Simulation summary

crystal & symmetry & case & method & result & measured \\
\hline
Sn3Si3Bi & P3 & - & r²SCAN & net moment 0.00 μB/atom & - \\
Ni9CuO10 & P-1 & - & r2SCAN+U & largest atomic moment 1.66 μB; magnetisation 0.06 T & - \\
VTa2C2 & R-3m & - & r²SCAN & density 12.21 g/cm³; energy above competing phases 66 meV/atom; cohesive energy 7.79 eV/atom; states at Fermi level 0.32 per eV per atom & - \\
Al3CrC3 & R3m & - & GGA-PBEsol & calculated band gap 0.00 eV & - \\
Co8Cu9Se16 & I-42m & - & r²SCAN & energy of formation -0.23 eV/atom & - \\
Ni2VGa & Fm-3m & (211) surface, no spin & r²SCAN & surface energy 2.19 J/m2 & - \\
N2S3Cl & Pbca & - & r2SCAN+rVV10 & volume 18.9 Å³/atom & volume = 19.44 Å³/atom (diffraction) \\
AgNaSiF6 & P212121 & - & r²SCAN & calculated band gap 3.62 eV & - \\